Simulation summary

We ran DFT-HSE06 on MgNi5Sn (space group #123) and found that its cell volume per atom is 13.3 Å³ per atom.
When Pt2ScSn (space group #63) is calculated with DFT-r2SCAN, the cell volume per atom is 18.6 Å³ per atom. Experiment gives Pt2ScSn (Fm-3m) a volume of 17.28 Å³/atom (diffraction).
When ordered Sc0.5In0.25Ga0.25N (space group #46) is calculated with DFT-HSE06, the cell volume per atom is 13.9 Å³ per atom.
We ran rigid-ion Morse (force field) on Ba3O7Sn2 (space group #65) (-0.8% biaxial strain in the (100) plane) and found that its cell volume per atom is 14.9 Å³ per atom.
We ran PET-MAD-S 1.6+D3(BJ) (machine-learned potential) on HSScSe (space group #36) (+2% biaxial strain in the (010) plane) and found that its cell volume per atom is 22.2 Å³ per atom.
When LiZn2GaS4 (space group I-42m) (-1.6% biaxial strain in the (100) plane) is calculated with DFT-r2SCAN, the cell volume per atom is 19.4 Å³ per atom.
We ran PET-OMAD-S (machine-learned potential) on D1a Ni4W (-3% biaxial strain in the (110) plane) and found that its cell volume per atom is 11.0 Å³ per atom. Measurements on unstrained Ni4W (I4/m) find a volume of 11.67 Å³/atom (diffraction).
When C6H10O3 (space group #145) (at 8 GPa) is calculated with SCAN+rVV10, the cell volume per atom is 6.3 Å³ per atom. In experiments on C6H10O3 (P32) at ambient pressure, the volume is 8.81 Å³/atom (180 K, diffraction).
When zinc-blende AlN (at 12 GPa) is calculated with DFT (LDA), the cell volume per atom is 9.7 Å³ per atom. As measured, AlN (P63mc) at ambient pressure has a volume of 10.43 Å³/atom (diffraction).
We ran SevenNet-l3i5 (machine-learned potential) on LuTl3 (space group Pm-3m) and found that its cell volume per atom is 27.0 Å³ per atom. Experimentally, LuTl3 (Pm-3m) has a volume of 24.94 Å³/atom (diffraction).
When Al3AsP2 (space group #156) (at 2 GPa) is calculated with DFT (LDA), the cell volume per atom is 20.4 Å³ per atom.
When CH7N7O4 (space group #7) (at 1.5 GPa) is calculated with HSE06+D3, the cell volume per atom is 8.5 Å³ per atom. Experimentally, CH7N7O4 (Pc) at ambient pressure has a volume of 9.59 Å³/atom (293 K, diffraction).
When IrCoRhAl4 (space group Amm2) is calculated with DFT-HSE06, the cell volume per atom is 14.0 Å³ per atom.
We ran HISS on Al3CuNiPtZr3 (space group #174) and found that its cell volume per atom is 16.6 Å³ per atom.
When BaAlO3 (space group Pm-3m) is calculated with DFT (LDA), the cell volume per atom is 11.5 Å³ per atom.
We ran DFT-PBEsol on Br2CdI4InRb (space group #5) (+0.75% biaxial strain in the (001) plane) and found that its cell volume per atom is 41.3 Å³ per atom.
We ran DFT-r2SCAN on Fe2Pb3Rh8SnZn2 (space group #139) (-0.8% uniaxial strain along [001]) and found that its cell volume per atom is 15.5 Å³ per atom.
We ran PET-MAD-S 1.6 (machine-learned potential) on TaPt6Ge (space group P4/mmm) and found that its cell volume per atom is 15.5 Å³ per atom.
When ordered Ba1.5Sr0.5NiAsO6 (space group #115) is calculated with CHGNet 0.3.0 (machine-learned potential), the cell volume per atom is 12.8 Å³ per atom.
When Ge2HfPt4Si2Zr2 (space group #71) is calculated with SOGGA, the cell volume per atom is 16.2 Å³ per atom.
When In2S2Se (space group #166) is calculated with r²SCAN+D3(BJ), the cell volume per atom is 23.3 Å³ per atom.
We ran DFT-r2SCAN on Cu2O5Sr2 (space group #55) (-3% uniaxial strain along [001]) and found that its cell volume per atom is 12.2 Å³ per atom.
When C4H6O2S2 (space group P-1) (at 3 GPa) is calculated with r²SCAN+D3(BJ), the cell volume per atom is 9.1 Å³ per atom. In the lab, C4H6O2S2 (P-1) at ambient pressure shows a volume of 10.92 Å³/atom (153 K, diffraction).
When ordered ZnSn0.5Ge0.5As2 (space group #42) is calculated with DFT-PBEsol, the cell volume per atom is 23.7 Å³ per atom.
When CdZn4S2Se3 (space group I-4m2) is calculated with PBEsol+D3(BJ), the cell volume per atom is 22.0 Å³ per atom.
When Mn5Ta4V (space group #123) is calculated with PET-OMat-S (machine-learned potential), the cell volume per atom is 13.9 Å³ per atom.
When Mn2NiPd3 (space group #12) (-2.4% uniaxial strain along [010]) is calculated with DFT-r2SCAN, the cell volume per atom is 14.2 Å³ per atom.
When V4CrMn (space group P4/mmm) (+2.4% biaxial strain in the (100) plane) is calculated with PET-OMat-S (machine-learned potential), the cell volume per atom is 12.9 Å³ per atom.
We ran DFT-PBEsol on CaF6Sn (space group #225) and found that its cell volume per atom is 18.8 Å³ per atom.
When C16H12N2O8PtS4 (space group #2) (at 6 GPa) is calculated with rVV10, the cell volume per atom is 9.4 Å³ per atom. When C16H12N2O8PtS4 (P-1) at ambient pressure is measured, the volume is 11.49 Å³/atom (173 K, diffraction).
When InRh2Ta2 (space group #139) is calculated with DFT (LDA), the cell volume per atom is 16.2 Å³ per atom.
We ran DFT-r2SCAN on ordered Cu2Si0.5Ge0.5Te3 (space group #8) (-2.4% biaxial strain in the (100) plane) and found that its cell volume per atom is 25.6 Å³ per atom.